Simulation summary

Calculations on cubic MnV [Pm-3m] with r2SCAN+rVV10 yield an average volume per atom of 12.9 Å³ per atom. In the lab, MnV (Pm-3m) shows a volume of 12.19 Å³/atom (diffraction). Calculations on triclinic Nb$_4$Na$_2$O$_{11}$ [P1] with r²SCAN yield a ΔE$_f$ of -2.79 eV atom⁻¹. Calculations on K2PtC2 [P-3m1] with r²SCAN yield an optical dielectric constant calculated with r2SCAN of 6.89. With G0W0 from r2SCAN, before the exciton, we obtain for NaSi2BO6 [C2] a one-shot GW bandgap before subtracting the exciton binding energy of 8.68 eV. With r²SCAN, we obtain for monoclinic GeP [C2/m] an elastic shear modulus of 16 GPa and a modulus of elasticity in tension of 37 GPa. With r2SCAN+rVV10, we obtain for monoclinic KBF$_2$O$_2$H$_2$ [C2/c] an average volume per atom of 10.9 Å³ per atom. Calculations on cubic PbF$_2$ [Fm-3m] with r2SCAN+rVV10 yield a crystallographic density D$_x$ of 7.96 g/cm^3, an energy above the convex hull of competing phases of 13 meV per atom and an E$_{coh}$ per atom of 4.20 eV atom⁻¹. As measured, it has a density of 7.762 g/cm³ (CaF2 type, powder, 310 K, X-ray diffraction). As measured, PbF2 (PbCl2 type, Pnma) has a cohesive energy of 244.2 kcal/mol. Calculations on rock-salt MnS with PBE yield a magnetic moment of 0.00 Bohr magnetons per atom. With r²SCAN, we obtain for LaBiO3 [Pnma] an average volume per atom of 16.0 Å³ per atom. With PBE, we obtain for orthorhombic CrNa$_2$Se$_2$ [Cmcm] a magnetic moment of 0.00 Bohr magnetons per atom. Calculations on hexagonal Bi$_2$Mn$_2$Ba$_2$O [P6$_3$/mmc] with r2SCAN+rVV10 yield an average volume per atom of 28.4 Å³ per atom. When Bi2Mn2Ba2O (P63/mmc) is measured, the volume is 28.68 Å³/atom (diffraction). With r2SCAN+rVV10, we obtain for tetragonal CrBaSiS$_4$ [I-4] a magnetic moment of 0.00 Bohr magnetons per atom.